First-principles data

1. CaLaPdAg (space group F-43m, no. 216): r²SCAN (remark: metallic, and in good metals electrons carry most of the heat) electronic thermal conductivity by Wiedemann Franz at 300 K 27 W/(m K), bulk over shear modulus 2.90, longitudinal sound speed 3.62 km/s, transverse sound speed 1.76 km/s, mean sound speed 1.98 km/s, Debye temperature 202 K, minimum lattice thermal conductivity 0.47 W/(m K)
2. Sc3Ru2Pd (space group P4/mmm): r²SCAN (remark: metallic, and in good metals electrons carry most of the heat) electronic thermal conductivity by Wiedemann Franz at 300 K 97 W/(m K), bulk over shear modulus 2.33, longitudinal sound speed 5.49 km/s, transverse sound speed 2.87 km/s, mean sound speed 3.21 km/s, Debye temperature 373 K, minimum lattice thermal conductivity 0.95 W/(m K)
3. MgRh2Zn (space group P4/mmm): r²SCAN (remark: metallic, and in good metals electrons carry most of the heat) electronic thermal conductivity by Wiedemann Franz at 300 K 120 W/(m K), bulk over shear modulus 2.15, longitudinal sound speed 5.41 km/s, transverse sound speed 2.90 km/s, mean sound speed 3.24 km/s, Debye temperature 401 K, minimum lattice thermal conductivity 1.1 W/(m K)
4. YAu2 (space group I4/mmm, no. 139): r²SCAN (remark: metallic, and in good metals electrons carry most of the heat) electronic thermal conductivity by Wiedemann Franz at 300 K 67 W/(m K), bulk over shear modulus 2.73, longitudinal sound speed 3.54 km/s, transverse sound speed 1.75 km/s, mean sound speed 1.97 km/s, Debye temperature 213 K, minimum lattice thermal conductivity 0.52 W/(m K)
5. Sc2SbSe (space group P4/mmm): r²SCAN (remark: metallic, and in good metals electrons carry most of the heat) electronic thermal conductivity by Wiedemann Franz at 300 K 21 W/(m K), bulk over shear modulus 1.62, longitudinal sound speed 5.18 km/s, transverse sound speed 3.01 km/s, mean sound speed 3.34 km/s, Debye temperature 349 K, minimum lattice thermal conductivity 0.77 W/(m K)
6. PtGaSi (space group P4/nmm, no. 129): r²SCAN (remark: metallic, and in good metals electrons carry most of the heat) electronic thermal conductivity by Wiedemann Franz at 300 K 40 W/(m K), bulk over shear modulus 6.77, longitudinal sound speed 4.18 km/s, transverse sound speed 1.47 km/s, mean sound speed 1.67 km/s, Debye temperature 195 K, minimum lattice thermal conductivity 0.61 W/(m K)
7. NiPdAs (space group P-62m, no. 189): r²SCAN (remark: metallic, and in good metals electrons carry most of the heat) electronic thermal conductivity by Wiedemann Franz at 300 K 19 W/(m K), bulk over shear modulus 6.29, longitudinal sound speed 4.56 km/s, transverse sound speed 1.65 km/s, mean sound speed 1.88 km/s, Debye temperature 233 K, minimum lattice thermal conductivity 0.76 W/(m K)
8. Sc4AsSe3 (space group I4/mmm, no. 139): r²SCAN (remark: metallic, and in good metals electrons carry most of the heat) electronic thermal conductivity by Wiedemann Franz at 300 K (PBEsol) 28 W/(m K), bulk over shear modulus 1.70, longitudinal sound speed 5.59 km/s, transverse sound speed 3.21 km/s, mean sound speed 3.57 km/s, Debye temperature 388 K, minimum lattice thermal conductivity 0.89 W/(m K)
9. Y8C3NS4 (space group R-3m, no. 166): r²SCAN (remark: metallic, and in good metals electrons carry most of the heat) electronic thermal conductivity by Wiedemann Franz at 300 K 31 W/(m K), bulk over shear modulus 1.39, longitudinal sound speed 6.75 km/s, transverse sound speed 4.09 km/s, mean sound speed 4.52 km/s, Debye temperature 507 K, minimum lattice thermal conductivity 1.2 W/(m K)
10. YRhB4 (space group Pbam, no. 55): r²SCAN (remark: metallic, and in good metals electrons carry most of the heat) electronic thermal conductivity by Wiedemann Franz at 300 K (PBEsol) 19 W/(m K), bulk over shear modulus 1.41, longitudinal sound speed 8.20 km/s, transverse sound speed 4.96 km/s, mean sound speed 5.48 km/s, Debye temperature 752 K, minimum lattice thermal conductivity 2.1 W/(m K)
11. YPd5As (space group P4/mmm, no. 123): r²SCAN (remark: metallic, and in good metals electrons carry most of the heat) electronic thermal conductivity by Wiedemann Franz at 300 K 35 W/(m K), bulk over shear modulus 2.95, longitudinal sound speed 4.64 km/s, transverse sound speed 2.24 km/s, mean sound speed 2.52 km/s, Debye temperature 292 K, minimum lattice thermal conductivity 0.77 W/(m K)
12. Ca2Pd3Cu (space group R-3m): r²SCAN (remark: metallic, and in good metals electrons carry most of the heat) electronic thermal conductivity by Wiedemann Franz at 300 K 73 W/(m K), bulk over shear modulus 2.48, longitudinal sound speed 4.62 km/s, transverse sound speed 2.37 km/s, mean sound speed 2.65 km/s, Debye temperature 300 K, minimum lattice thermal conductivity 0.75 W/(m K)
13. Rh3CuAl4 (space group Pmmm): r²SCAN (remark: metallic, and in good metals electrons carry most of the heat) electronic thermal conductivity by Wiedemann Franz at 300 K 56 W/(m K), bulk over shear modulus 2.78, longitudinal sound speed 6.12 km/s, transverse sound speed 3.02 km/s, mean sound speed 3.39 km/s, Debye temperature 427 K, minimum lattice thermal conductivity 1.2 W/(m K)
14. SrPtGe3 (space group I4mm, no. 107): r²SCAN (remark: metallic, and in good metals electrons carry most of the heat) electronic thermal conductivity by Wiedemann Franz at 300 K 34 W/(m K), bulk over shear modulus 2.30, longitudinal sound speed 4.18 km/s, transverse sound speed 2.19 km/s, mean sound speed 2.45 km/s, Debye temperature 266 K, minimum lattice thermal conductivity 0.63 W/(m K) [expt.: Debye temperature 271 K (polycrystal, calorimetric, low-temperature heat capacity)]
15. Ta3NbC4 (space group Cmmm): r²SCAN (remark: metallic, and in good metals electrons carry most of the heat) electronic thermal conductivity by Wiedemann Franz at 300 K 32 W/(m K), bulk over shear modulus 1.46, longitudinal sound speed 7.07 km/s, transverse sound speed 4.23 km/s, mean sound speed 4.68 km/s, Debye temperature 624 K, minimum lattice thermal conductivity 1.7 W/(m K)
16. Ti2GaC MAX phase (space group P63/mmc): r²SCAN (remark: metallic, and in good metals electrons carry most of the heat) electronic thermal conductivity by Wiedemann Franz at 300 K 50 W/(m K), bulk over shear modulus 1.27, longitudinal sound speed 7.57 km/s, transverse sound speed 4.69 km/s, mean sound speed 5.17 km/s, Debye temperature 645 K, minimum lattice thermal conductivity 1.7 W/(m K)
17. antiperovskite Fe3PdN: r²SCAN (remark: metallic, and in good metals electrons carry most of the heat) electronic thermal conductivity by Wiedemann Franz at 300 K (PBEsol) 24 W/(m K), bulk over shear modulus 4.37, longitudinal sound speed 5.65 km/s, transverse sound speed 2.37 km/s, mean sound speed 2.68 km/s, Debye temperature 354 K, minimum lattice thermal conductivity 1.1 W/(m K)
18. hR24-tungsten triboride: r²SCAN (remark: metallic, and in good metals electrons carry most of the heat) electronic thermal conductivity by Wiedemann Franz at 300 K 49 W/(m K), bulk over shear modulus 1.18, longitudinal sound speed 8.06 km/s, transverse sound speed 5.08 km/s, mean sound speed 5.60 km/s, Debye temperature 797 K, minimum lattice thermal conductivity 2.3 W/(m K)
19. Ti3AsN (space group Cmcm): r²SCAN (remark: metallic, and in good metals electrons carry most of the heat) electronic thermal conductivity by Wiedemann Franz at 300 K 16 W/(m K), bulk over shear modulus 1.78, longitudinal sound speed 7.46 km/s, transverse sound speed 4.23 km/s, mean sound speed 4.70 km/s, Debye temperature 591 K, minimum lattice thermal conductivity 1.6 W/(m K)
20. Hf3NbC4 (space group Cmmm, no. 65): r²SCAN (remark: metallic, and in good metals electrons carry most of the heat) electronic thermal conductivity by Wiedemann Franz at 300 K 44 W/(m K), bulk over shear modulus 1.27, longitudinal sound speed 6.84 km/s, transverse sound speed 4.24 km/s, mean sound speed 4.68 km/s, Debye temperature 606 K, minimum lattice thermal conductivity 1.6 W/(m K)
21. CaRhAl4Si2 (space group P4/mmm): r²SCAN (remark: metallic, and in good metals electrons carry most of the heat) electronic thermal conductivity by Wiedemann Franz at 300 K 28 W/(m K), bulk over shear modulus 1.67, longitudinal sound speed 7.03 km/s, transverse sound speed 4.06 km/s, mean sound speed 4.51 km/s, Debye temperature 514 K, minimum lattice thermal conductivity 1.2 W/(m K)
22. TaRu3 (space group P-6m2, no. 187): r²SCAN (remark: metallic, and in good metals electrons carry most of the heat) electronic thermal conductivity by Wiedemann Franz at 300 K 32 W/(m K), bulk over shear modulus 4.69, longitudinal sound speed 5.15 km/s, transverse sound speed 2.10 km/s, mean sound speed 2.38 km/s, Debye temperature 289 K, minimum lattice thermal conductivity 0.87 W/(m K)
23. Nb2FeB2 (space group P4/mbm, no. 127): r²SCAN (remark: metallic, and in good metals electrons carry most of the heat) electronic thermal conductivity by Wiedemann Franz at 300 K (PBEsol) 20 W/(m K), bulk over shear modulus 1.46, longitudinal sound speed 7.87 km/s, transverse sound speed 4.71 km/s, mean sound speed 5.21 km/s, Debye temperature 688 K, minimum lattice thermal conductivity 1.9 W/(m K)
24. SrCd2Ga2 (space group I4/mmm, no. 139): r²SCAN (remark: metallic, and in good metals electrons carry most of the heat) electronic thermal conductivity by Wiedemann Franz at 300 K 62 W/(m K), bulk over shear modulus 1.59, longitudinal sound speed 3.88 km/s, transverse sound speed 2.27 km/s, mean sound speed 2.52 km/s, Debye temperature 262 K, minimum lattice thermal conductivity 0.57 W/(m K)
25. Ag3Sn (space group Pmm2): r²SCAN (remark: metallic, and in good metals electrons carry most of the heat) electronic thermal conductivity by Wiedemann Franz at 300 K (PBEsol) 93 W/(m K), bulk over shear modulus 3.83, longitudinal sound speed 3.43 km/s, transverse sound speed 1.51 km/s, mean sound speed 1.71 km/s, Debye temperature 190 K, minimum lattice thermal conductivity 0.50 W/(m K)
26. Y5HfN6 (space group C2/m, no. 12): r²SCAN (remark: metallic, and in good metals electrons carry most of the heat) electronic thermal conductivity by Wiedemann Franz at 300 K 40 W/(m K), bulk over shear modulus 1.33, longitudinal sound speed 7.30 km/s, transverse sound speed 4.47 km/s, mean sound speed 4.93 km/s, Debye temperature 610 K, minimum lattice thermal conductivity 1.6 W/(m K)
27. Fe5Ir (space group P4/mmm, no. 123): r²SCAN (remark: metallic, and in good metals electrons carry most of the heat) electronic thermal conductivity by Wiedemann Franz at 300 K (PBEsol) 37 W/(m K), bulk over shear modulus 2.26, longitudinal sound speed 5.51 km/s, transverse sound speed 2.91 km/s, mean sound speed 3.25 km/s, Debye temperature 419 K, minimum lattice thermal conductivity 1.2 W/(m K)
28. YCuGe (space group P63/mmc): r²SCAN (remark: metallic, and in good metals electrons carry most of the heat) electronic thermal conductivity by Wiedemann Franz at 300 K 15 W/(m K), bulk over shear modulus 1.61, longitudinal sound speed 5.20 km/s, transverse sound speed 3.03 km/s, mean sound speed 3.36 km/s, Debye temperature 374 K, minimum lattice thermal conductivity 0.88 W/(m K)
29. Ti4NiZn (space group P4/mmm): r²SCAN (remark: metallic, and in good metals electrons carry most of the heat) electronic thermal conductivity by Wiedemann Franz at 300 K 16 W/(m K), bulk over shear modulus 2.28, longitudinal sound speed 6.10 km/s, transverse sound speed 3.21 km/s, mean sound speed 3.59 km/s, Debye temperature 431 K, minimum lattice thermal conductivity 1.1 W/(m K)
30. PdAlO2 (space group P63/mmc, no. 194): r²SCAN (remark: metallic, and in good metals electrons carry most of the heat) electronic thermal conductivity by Wiedemann Franz at 300 K 180 W/(m K), bulk over shear modulus 1.99, longitudinal sound speed 7.23 km/s, transverse sound speed 3.96 km/s, mean sound speed 4.42 km/s, Debye temperature 604 K, minimum lattice thermal conductivity 1.8 W/(m K)
31. FeRu4Al3 (space group P4/mmm): r²SCAN (remark: metallic, and in good metals electrons carry most of the heat) electronic thermal conductivity by Wiedemann Franz at 300 K (PBEsol) 49 W/(m K), bulk over shear modulus 1.75, longitudinal sound speed 6.83 km/s, transverse sound speed 3.89 km/s, mean sound speed 4.32 km/s, Debye temperature 546 K, minimum lattice thermal conductivity 1.5 W/(m K)
32. W3Mo (space group P2/m, no. 10): r²SCAN (remark: metallic, and in good metals electrons carry most of the heat) electronic thermal conductivity by Wiedemann Franz at 300 K 140 W/(m K), bulk over shear modulus 2.03, longitudinal sound speed 5.50 km/s, transverse sound speed 3.00 km/s, mean sound speed 3.34 km/s, Debye temperature 396 K, minimum lattice thermal conductivity 1.0 W/(m K)